Computed values

According to GFN1-xTB (tight binding), ordered Sn₀.₂₅Si₀.₇₅ (P3̄m1) has a volume of 24.1 Å³ per atom.

According to PET-OMAD-S (machine-learned potential), NbSiC₂ (Pm) (+2.4% biaxial strain in the (001) plane) has a volume of 12.2 Å³ per atom.

According to rVV10, GeSb₂S₄ (R3m) has a volume of 24.3 Å³ per atom.

At the SevenNet-0 (machine-learned potential) level, TaNbO5 (Pmc21) (-3% uniaxial strain along [100]) shows a volume of 12.7 Å³ per atom.

According to LDA, PbZrN2 (P3m1) (at 1.5 GPa) has a volume of 18.5 Å³ per atom.

At the r²SCAN level, LaBi3 (Pm-3m) shows a volume of 31.4 Å³ per atom.

Measurements on unstrained MoBaP2O8 (C2/m) find a volume of 14.06 Å³/atom (diffraction). According to MACE-MPA-0 (machine-learned potential), yavapaiite-type MoBaP₂O₈ (-1% uniaxial strain along [001]) has a volume of 14.9 Å³ per atom.

According to PBE, PrFe6Si6 (P6/mmm) has a volume of 13.1 Å³ per atom.

At the BLYP level, ordered Rb₀.₅Li₀.₅Au (P4/mmm) shows a volume of 25.5 Å³ per atom.

At the MACE-MPA-0 (machine-learned potential) level, Ni₈CoFe₃ (Pmmm) shows a volume of 11.2 Å³ per atom.

At the SevenNet-l3i5 (machine-learned potential) level, AlGaO₃ (Cm) (+1% biaxial strain in the (100) plane) shows a volume of 10.4 Å³ per atom.

At the PBE level, AlCoRuTa (P4mm) (at 2 GPa) shows a volume of 13.9 Å³ per atom.